Computed values

MACE-MPA-0 (machine-learned potential) predicts that trigonal HfTa3C2N2 (P3m1, No. 156) has a formation energy of -0.76 eV/atom.

PET-OMAD-S (machine-learned potential) predicts that tetragonal CaHf2W2S6 (P4/mmm, No. 123) has a formation energy of -0.99 eV/atom.

r²SCAN+rVV10 predicts that Sb10S3 (R-3m) (remark: doubtful: it includes the strain energy of another functional's geometry) has a formation energy of -0.08 eV/atom.

PBEsol predicts that Au2AlBC2 (P-6m2) has a formation energy of 0.92 eV/atom.

PBEsol gives tetragonal Sc2YN3 (I4/mmm, No. 139) (remark: doubtful: it includes the strain energy of another functional's geometry) a formation energy of -1.97 eV/atom.

PBEsol gives tetragonal LaIrGe (I4_1md, No. 109) a formation energy of -0.81 eV/atom.

PBE gives rhombohedral HfZr4C2N3 (R-3m, No. 166) a formation energy of -1.47 eV/atom.

r²SCAN+rVV10 predicts that tetragonal NiS (P4/nmm, No. 129) (remark: doubtful: it includes the strain energy of another functional's geometry) has a formation energy of -0.40 eV/atom. Measurements on NiS (phase not stated) find a formation enthalpy of -20.4 kcal/mol (291 K, precipitated solid).

PBEsol predicts that orthorhombic Mg2HfPbO6 (Amm2, No. 38) (remark: doubtful: it includes the strain energy of another functional's geometry) has a formation energy of -2.06 eV/atom.

PET-OMat-S (machine-learned potential) gives monoclinic RhCu2Al6 (C2/m, No. 12) a formation energy of -0.27 eV/atom.

PBE gives MnFePt (Cm) a formation energy of -0.02 eV/atom.

PBE+U predicts that CaZn3Mn4O12 (Im-3) has a formation energy of -1.92 eV/atom.

r²SCAN+rVV10 predicts that tetragonal MgCdCu2O4 (P4mm, No. 99) has a formation energy of -1.16 eV/atom.

PBEsol predicts that rhombohedral ScInO3 (R-3c, No. 167) (remark: doubtful: it includes the strain energy of another functional's geometry) has a formation energy of -2.51 eV/atom.

r2SCAN predicts that tetragonal MgSrO4 (I422, No. 97) has a formation energy of -1.61 eV/atom.

r2SCAN predicts that trigonal ZrMoN2 (P3m1, No. 156) has a formation energy of -0.97 eV/atom.

r2SCAN predicts that cubic SrHfO3 (Pm-3m) (remark: doubtful: it includes the strain energy of another functional's geometry) has a formation energy of -3.72 eV/atom. Measurements on SrHfO3 (Pnma) find a formation enthalpy of -1784 kJ/mol, or -3.697 eV/atom (298 K, Kubaschewski's thermochemical tables).

PBE+U predicts that monoclinic Ba3CoIrO6 (C2/c, No. 15) has a formation energy of -2.28 eV/atom.

SevenNet-l3i5 (machine-learned potential) predicts that a sheet of ZrTe2 has a formation energy of -0.88 eV/atom.

MACE-MPA-0 (machine-learned potential) predicts that hexagonal Ca6AgIn (P-6m2, No. 187) has a formation energy of -0.15 eV/atom.

PET-MAD-S 1.6 (machine-learned potential) predicts that trigonal PtMoSe4 (P3m1, No. 156) (remark: doubtful: it includes the strain energy of another functional's geometry) has a formation energy of -0.43 eV/atom.

MACE-MPA-0+D3(BJ) (machine-learned potential) gives trigonal TiSn2S5Se (P3m1, No. 156) a formation energy of -0.77 eV/atom.

PBEsol predicts that tetragonal PbWO5 (I4mm, No. 107) has a formation energy of -1.38 eV/atom.

PW91 predicts that tetragonal RbScCuN2 (P-4m2, No. 115) (remark: doubtful: it includes the strain energy of another functional's geometry) has a formation energy of -0.63 eV/atom.

PBE predicts that YNi4P2 (P42/mnm) has a formation energy of -0.84 eV/atom.

PBE+D3(BJ) gives tetragonal SnZnO2 (P4mm, No. 99) a formation energy of -1.13 eV/atom.

MACE-MPA-0 (machine-learned potential) predicts that hexagonal NbVN2 (P-6m2, No. 187) has a formation energy of -0.93 eV/atom.

SevenNet-l3i5 (machine-learned potential) predicts that rhombohedral Si2CGe (R3m, No. 160) has a formation energy of 0.29 eV/atom.

r²SCAN+rVV10 gives orthorhombic ordered W0.5Mo0.5O3 (Pmc2_1, No. 26) (remark: doubtful: it includes the strain energy of another functional's geometry) a formation energy of -2.15 eV/atom.

MACE-MPA-0 (machine-learned potential) predicts that monoclinic LiAg7O4 (C2/m, No. 12) has a formation energy of -0.39 eV/atom.

PET-MAD-S 1.6 (machine-learned potential) predicts that C3Si5 (P3m1) has a formation energy of 0.22 eV/atom.

MACE-MPA-0 (machine-learned potential) predicts that cubic K2MgSnO4 (F-43m, No. 216) has a formation energy of -1.82 eV/atom.